Simulation summary

DFT-r2SCAN predicts that GaAl7P8 [Pm] (+2% uniaxial strain along [010]) has a unit cell dimension a of 6.332 Å, a b-axis lattice constant of 7.886 Å, a cell parameter along the c axis of 6.646 Å, a ρ of 2.534 g cm⁻³, an average nearest-neighbor distance of 2.369 Å and a d$_{min}$(Ga–first shell) of 2.368 Å.
PW91 predicts that Ba$_2$NF [No. 164] (+1.5% biaxial strain in the (0001) plane) has a conduction-band effective mass of 0.32 m_0.
r²SCAN+D3(BJ) predicts that LuNbSe$_4$ [No. 187] has an average DOS within approximately ±0.2 eV of the Fermi level of 1.056 states/eV per atom.
DFT (LDA) gives CoNiCu$_2$ [No. 156] (-1.6% biaxial strain in the (0001) plane) an average DOS within approximately ±0.2 eV of the Fermi level of 0.682 states/eV per atom, a DOS spin polarization near E$_F$ of -33.76 % and a highest spin moment of any atom of 1.532 μB.
PBE+D3(BJ) predicts that GeMoN2F4 [Amm2] has a unit cell dimension a of 5.841 Å, a ρ of 3.774 g cm⁻³ and an average nearest-neighbor distance of 1.771 Å.
PET-MAD-S 1.6 (machine-learned potential) predicts that Au4InSn [C2] (remark: doubtful) has an arithmetic mean of the Voigt and Reuss shear moduli of 9.17 GPa, a modulus of elasticity (Hill average) of 26.57 GPa, a Poisson's ratio ν$_H$ in the Hill approximation of 0.449, a speed of sound (longitudinal, polycrystalline) of 2.708 km s⁻¹, a v$_t$ (polycrystal) of 0.825 km s⁻¹ and a Debye characteristic temperature from elastic data of 101.5 K.
rSCAN predicts that InVO$_4$ [No. 63] has a calculated VBM–CBM gap of 3.66 eV.
DFT (LDA) predicts that Al4N3P [P3m1] has a formation energy per atom of -1.34 eV atom⁻¹.
r²SCAN+D3(BJ) predicts that W4S3Se5 [P3m1] (+2.25% uniaxial strain along [0001], other dimensions held) has a calculated smallest valence-to-conduction band gap at the same k-point of 1.085 eV.
optB88-vdW gives Ru$_2$PtNi [No. 156] (remark: doubtful: the k-mesh, or the interpolation on it, may be too coarse) an average DOS within approximately ±0.2 eV of the Fermi level of 1.336 states/eV per atom.
In experiments on BiAlO3 (rhombohedral, R3c), the static permittivity is 94.2 (ceramic, 298 K). PBE+D3(BJ) gives BiAlO$_3$ [No. 160] a low-frequency dielectric constant of 51.4.
DFT (LDA) predicts that ScInAl$_2$As$_4$ [No. 156] (+1.5% biaxial strain in the (0001) plane) has a unit cell dimension a of 4.164 Å, a cell parameter along the c axis of 26.95 Å, a ρ of 4.215 g cm⁻³, an average nearest-neighbor distance of 2.509 Å, a d$_{min}$(As–first shell) of 2.437 Å and a maximum distance from As to its first-shell neighbors of 2.629 Å.
GFN1-xTB (tight binding) gives Si$_2$CGe [No. 156] (+3% biaxial strain in the (0001) plane) a mean atomic volume of 17.3 Å3/atom.
optB88-vdW gives hcp Au [P63/mmc] (+1% biaxial strain in the (11-20) plane, other dimensions held) (remark: without LO-TO splitting) a highest Γ-point phonon frequency of 141 cm-1.
DFT (LDA) predicts that HfSi$_3$C$_2$Ge$_2$ [No. 156] (at 16 GPa) has an average DOS within approximately ±0.2 eV of the Fermi level of 0.253 states/eV per atom.
PET-OMat-S (machine-learned potential) predicts that Ga$_4$PAsSb$_2$ [No. 1] (+2.25% uniaxial strain along [100]) has an energy relative to the unstrained structure of 3.554 meV atom⁻¹ and a stress along the uniaxial loading direction (positive for tension) of 1.936 GPa.
SevenNet-0 (machine-learned potential) gives Pd$_5$AuSn$_2$ [No. 38] (remark: without LO-TO splitting) a highest Γ-point phonon frequency of 159 cm-1.
PET-OMAD-S (machine-learned potential) predicts that TiMo$_5$N$_6$ [No. 12] has a lowest optical phonon frequency at Γ (imaginary shown as negative) of 148.7 cm-1.
DFT-PBE predicts that ordered CdS$_{0.75}$Se$_{0.25}$ [No. 156] has a lowest optical phonon frequency at Γ (imaginary shown as negative) of 29.53 cm-1.
SevenNet-l3i5 (machine-learned potential) predicts that NbSi2O6 [C222] has a mean atomic volume of 17.3 Å3/atom.
DFT-PBE gives Ti$_4$Hf$_4$CN$_7$ [No. 38] (remark: doubtful: it includes the strain energy of another functional's geometry) a formation energy per atom of -1.84 eV atom⁻¹.
DFT-r2SCAN predicts that TaRuCoAl [No. 99] has a lowest optical phonon frequency at Γ (imaginary shown as negative) of 144.0 cm-1.
DFT-PBE gives GdLuGaAlO$_6$ [No. 8] (on the lattice of LuInGaAlO6) a highest spin moment of any atom of 6.767 μB.
DFT-PBE gives MnCuZn$_2$ [No. 123] a magnetic moment per atom of 0.69 μB per atom.
In the lab, LaLuO3 (Pnma) shows an optical gap of 5.6 eV (at an unstated temperature, on a single crystal). HSE06@PBE gives LaLuO$_3$ [No. 12] a calculated smallest valence-to-conduction band gap at the same k-point of 5.804 eV.
r²SCAN+rVV10 predicts that Si$_2$Ge$_2$SSe$_7$ [No. 8] (remark: doubtful) has an average DOS within approximately ±0.4 eV of the Fermi level of 0.162 states/eV per atom.
Stillinger-Weber (force field) predicts that Zn$_7$S$_4$Se$_3$ [No. 160] (remark: without LO-TO splitting) has a highest Γ-point phonon frequency of 462 cm-1.
AM05 predicts that defect chalcopyrite ZnGa$_2$S$_4$ [No. 82] (-2% biaxial strain in the (001) plane) has a harmonic mean of the directional hole effective masses of 0.437 m_0, an energy relative to the unstrained structure of 3.829 meV atom⁻¹ and an average in-plane stress (tensile positive) of -1.475 GPa.
MACE-MPA-0 (machine-learned potential) predicts that PbIn [No. 166] has a mean atomic volume of 29.8 Å3/atom.
Experimentally, SrMnO3 (Pm-3m) has an ordered moment of 2.6 μB (for Mn, 77 K, neutron diffraction). DFT-PBEsol predicts that cubic SrMnO$_3$ has an arithmetic mean of the Voigt and Reuss shear moduli of 115.1 GPa, a modulus of elasticity (Hill average) of 287.3 GPa, a highest spin moment of any atom of 2.460 μB, a Poisson's ratio ν$_H$ in the Hill approximation of 0.248, a speed of sound (longitudinal, polycrystalline) of 7.639 km s⁻¹ and a v$_t$ (polycrystal) of 4.421 km s⁻¹.
As measured, InN (P63mc) at ambient pressure has a volume of 15.39 Å³/atom (diffraction). PBE+D3 gives InN (at 1.5 GPa) a mean atomic volume of 16.0 Å3/atom.
DFT-r2SCAN gives CaLaAl$_2$O$_6$ [No. 225] an average DOS within approximately ±0.2 eV of the Fermi level of 0.481 states/eV per atom.